HfO8TiZr2 (space group I-42m) was studied in DFT (r2SCAN), where its unit cell dimension a equals 5.031 Å, its c lattice constant equals 10.40 Å, its mass density equals 6.769 g/cc, its mean NN distance equals 1.983 Å, its minimum distance from Ti to its nearest neighbors equals 1.856 Å and its maximum first-shell bond length around titanium equals 1.856 Å.
Within PBE+U, BiCr2FeO8 (space group P-3m1) is found to have a unit cell dimension a of 5.651 Å and a c lattice constant of 6.395 Å.
Within DFT (r2SCAN), AlIn2N4Sc (space group Cm) is found to have a unit cell dimension a of 12.46 Å, a lattice parameter b of 3.412 Å, a c lattice constant of 5.923 Å, a mass density of 5.330 g/cc, a mean NN distance of 2.010 Å and an angle β between the conventional lattice vectors a and c of 117.8 degrees.
SSb4Se2Te3 (space group Cm) (+3% equibiaxial strain in (010)) was studied in DFT (PBEsol), where its unit cell dimension a equals 18.86 Å, its lattice parameter b equals 4.115 Å, its c lattice constant equals 7.637 Å, its mass density equals 6.000 g/cc, its mean NN distance equals 2.738 Å and its minimum distance from S to its nearest neighbors equals 2.582 Å.
NbO8W3 (space group Cmmm) (+3% uniaxial deformation along [001]) was studied in DFT (PBEsol) (remark: doubtful: the cells may differ in a second way, such as a distortion that only some of them made, so their differences needn't come from the stated change), where its unit cell dimension a equals 6.908 Å, its lattice parameter b equals 6.953 Å, its mass density equals 9.411 g/cc, its mean NN distance equals 1.985 Å, its minimum distance from O to its nearest neighbors equals 1.956 Å and its maximum first-shell bond length around oxygen equals 2.101 Å.
AlAsTi (space group Fdd2) (+2.4% equibiaxial strain in (001)) was studied in DFT (r2SCAN), where its unit cell dimension a equals 5.143 Å, its lattice parameter b equals 9.041 Å, its c lattice constant equals 8.443 Å, its mass density equals 5.068 g/cc, its mean NN distance equals 2.687 Å and its minimum distance from Ti to its nearest neighbors equals 2.683 Å.
LiNaO (space group F-43m) was studied in DFT (PBE), where its unit cell dimension a equals 5.207 Å, its mass density equals 2.161 g/cc and its mean NN distance equals 2.255 Å.
Within DFT (PBE), C3NbTa2 (space group I4/mmm) is found to have a unit cell dimension a of 3.165 Å, a c lattice constant of 13.47 Å, a mass density of 12.08 g/cc, a mean NN distance of 2.223 Å, a minimum distance from C to its nearest neighbors of 2.207 Å and a maximum first-shell bond length around carbon of 2.269 Å.
Co5Ir (space group Amm2) (-2% equibiaxial strain in (100)) was studied in DFT (PBE), where its unit cell dimension a equals 4.148 Å, its lattice parameter b equals 2.525 Å, its c lattice constant equals 12.90 Å, its mass density equals 11.97 g/cc, its mean NN distance equals 2.446 Å and its minimum distance from Co to its nearest neighbors equals 2.396 Å.
BrCu2Sb (space group P3m1) (external pressure of 1 GPa) was studied in PBE+D3(BJ), where its unit cell dimension a equals 3.971 Å, its c lattice constant equals 19.95 Å, its mass density equals 6.011 g/cc, its mean NN distance equals 2.449 Å, its minimum distance from Cu to its nearest neighbors equals 2.372 Å and its maximum first-shell bond length around copper equals 2.996 Å.
Within DFT (PBE), Ni6MgAlC2 (space group P4/mmm) is found to have a unit cell dimension a of 3.791 Å, a c lattice constant of 7.608 Å, a mass density of 6.492 g/cc, a mean NN distance of 2.042 Å, a minimum distance from Al to its nearest neighbors of 2.583 Å and a maximum first-shell bond length around aluminum of 2.681 Å.
Within DFT (PBE), ordered Mg0.5Cd0.5Se (space group P6_3mc) is found to have a unit cell dimension a of 4.315 Å, a c lattice constant of 14.06 Å, a mass density of 4.314 g/cc and a mean NN distance of 2.620 Å.
Within DFT (PBEsol), InN4Sc2Y (space group I-4m2) (+0.8% uniaxial deformation along [110]) is found to have a unit cell dimension a of 4.644 Å, a c lattice constant of 9.220 Å, a mass density of 5.840 g/cc, a mean NN distance of 2.240 Å, a minimum distance from Y to its nearest neighbors of 2.324 Å and a maximum first-shell bond length around yttrium of 2.384 Å.
Br2CdGeO2 (space group Pmm2) (external pressure of 1.5 GPa) was studied in PBE+D3(BJ), where its unit cell dimension a equals 3.402 Å, its lattice parameter b equals 3.665 Å, its c lattice constant equals 8.805 Å, its mass density equals 5.699 g/cc, its mean NN distance equals 2.181 Å and its minimum distance from Cd to its nearest neighbors equals 2.201 Å.
Within DFT (PBEsol), Ni2PdPtSi4 (space group Pm) is found to have a unit cell dimension a of 5.339 Å, a lattice parameter b of 3.462 Å, a c lattice constant of 5.777 Å, a mass density of 8.260 g/cc, a mean NN distance of 2.339 Å and an angle β between the conventional lattice vectors a and c of 90.03 degrees.
When CdCu2SnTe4 (I-42m) is measured, a = 6.198, c = 12.256 Å (powder) and the density is 6.127 g/cm³ (stannite, 300 K, X-ray). CdCu2SnTe4 (space group I-42m) was studied in DFT (PBEsol), where its unit cell dimension a equals 6.200 Å, its c lattice constant equals 12.28 Å, its mass density equals 6.112 g/cc, its mean NN distance equals 2.618 Å, its minimum distance from Te to its nearest neighbors equals 2.555 Å and its maximum first-shell bond length around tellurium equals 2.815 Å.
AsCu6S8Sb (space group Pm) (+2.4% equibiaxial strain in (100)) was studied in DFT (PBE), where its unit cell dimension a equals 6.167 Å, its lattice parameter b equals 7.738 Å, its c lattice constant equals 6.706 Å, its mass density equals 4.330 g/cc, its mean NN distance equals 2.327 Å and its minimum distance from Cu to its nearest neighbors equals 2.311 Å.
Li3CuCr2F12 (space group P-3) was studied in PBE+U, where its unit cell dimension a equals 5.051 Å and its c lattice constant equals 8.942 Å.
Within PBE+D3(BJ), Hf3S5Se (space group P3m1) is found to have a unit cell dimension a of 3.618 Å, a c lattice constant of 17.43 Å, a mass density of 6.509 g/cc and a mean NN distance of 2.550 Å.
Measurements on O2Ti (rutile, P42/mnm) at ambient pressure find a = 4.593, c = 2.961 Å and a density of 4.17 g/cm³. rutile O2Ti (external pressure of 5 GPa) was studied in DFT (PBE), where its unit cell dimension a equals 4.602 Å, its c lattice constant equals 2.955 Å, its mass density equals 4.237 g/cc, its mean NN distance equals 1.952 Å, its minimum distance from O to its nearest neighbors equals 1.952 Å and its maximum first-shell bond length around oxygen equals 1.980 Å.
Within DFT (PBEsol), GeSi2 (space group P3m1) is found to have a unit cell dimension a of 3.893 Å, a c lattice constant of 19.06 Å, a mass density of 3.419 g/cc and a mean NN distance of 2.368 Å.
Within DFT (r2SCAN), As2TaW (space group Pmm2) is found to have a unit cell dimension a of 3.376 Å, a lattice parameter b of 3.388 Å, a c lattice constant of 5.851 Å, a mass density of 12.77 g/cc, a mean NN distance of 2.577 Å and a minimum distance from W to its nearest neighbors of 2.569 Å.
Experiment gives CSi (P63mc) a = 3.082, c = 15.112 Å (6H) and a density of 3.2 g/cm³ (α (6H)). 6H-CSi was studied in DFT (PBE), where its unit cell dimension a equals 3.094 Å, its c lattice constant equals 15.18 Å, its mass density equals 3.173 g/cc and its mean NN distance equals 1.895 Å.
Si3P4 (space group P63/m) (at 4 GPa) was studied in DFT (PBE), where its unit cell dimension a equals 9.632 Å, its c lattice constant equals 3.634 Å, its mass density equals 2.368 g/cc, its mean NN distance equals 2.229 Å, its minimum distance from P to its nearest neighbors equals 2.229 Å and its maximum first-shell bond length around phosphorus equals 2.236 Å.
Ni4Ag3In3 (space group P2/m) (+1.5% biaxial strain in the (100) plane) was studied in DFT (PBE), where its unit cell dimension a equals 5.250 Å, its lattice parameter b equals 4.463 Å, its c lattice constant equals 7.551 Å, its mass density equals 8.473 g/cc, its mean NN distance equals 2.606 Å and its minimum distance from Ni to its nearest neighbors equals 2.571 Å.
Within DFT (PBE), O6Pb2SnZr (space group Pmm2) (-0.5% equibiaxial strain in (001)) is found to have a unit cell dimension a of 4.128 Å, a lattice parameter b of 8.206 Å, a c lattice constant of 4.264 Å, a mass density of 8.282 g/cc, a mean NN distance of 2.137 Å and a minimum distance from Zr to its nearest neighbors of 1.974 Å.
GaPbPt6 (space group P4/mmm) was studied in DFT (r2SCAN), where its unit cell dimension a equals 4.007 Å, its c lattice constant equals 8.023 Å, its mass density equals 18.65 g/cc, its mean NN distance equals 2.761 Å, its minimum distance from Pb to its nearest neighbors equals 2.834 Å and its maximum first-shell bond length around lead equals 2.937 Å.
As measured, unstrained O3PbTi (tetragonal perovskite, P4mm) has a = 3.902, c = 4.156 Å (single crystal, 298 K, neutron diffraction). As measured, unstrained O3PbTi (tetragonal, P4mm) has a density of 7.95 g/cm³ (single crystal, 293 K). Within DFT (PBE), tetragonal O3PbTi (+1% equibiaxial strain in (001)) is found to have a unit cell dimension a of 3.880 Å, a c lattice constant of 4.656 Å, a mass density of 7.179 g/cc, a mean NN distance of 1.997 Å, a minimum distance from Pb to its nearest neighbors of 2.493 Å and a maximum first-shell bond length around lead of 2.493 Å.
Within DFT (PBE), MgMnN3Zn (space group Cc) (-1.2% equibiaxial strain in (100)) is found to have a unit cell dimension a of 9.806 Å, a lattice parameter b of 5.553 Å, a c lattice constant of 5.118 Å, a mass density of 4.448 g/cc, a mean NN distance of 1.861 Å and a minimum distance from Mg to its nearest neighbors of 2.078 Å.
Within DFT (r2SCAN), GeO6Si2 (space group C222) (+3.6% equibiaxial strain in (100)) is found to have a unit cell dimension a of 4.939 Å, a lattice parameter b of 9.340 Å, a c lattice constant of 5.853 Å, a mass density of 2.765 g/cc, a mean NN distance of 1.634 Å and a minimum distance from O to its nearest neighbors of 1.613 Å.
Within DFT (PBEsol), Ta2Zr (space group I4/mmm) (-1.5% uniaxial deformation along [001]) is found to have a unit cell dimension a of 3.367 Å, a c lattice constant of 10.10 Å, a mass density of 13.14 g/cc, a mean NN distance of 2.842 Å, a minimum distance from Ta to its nearest neighbors of 2.764 Å and a maximum first-shell bond length around tantalum of 3.367 Å.
ordered Sn0.25Si0.25Ge0.5 (space group P-4m2) was studied in DFT (PBE), where its unit cell dimension a equals 4.165 Å, its c lattice constant equals 5.926 Å, its mass density equals 4.717 g/cc, its mean NN distance equals 2.517 Å, its minimum distance from Ge to its nearest neighbors equals 2.477 Å and its maximum first-shell bond length around germanium equals 2.640 Å.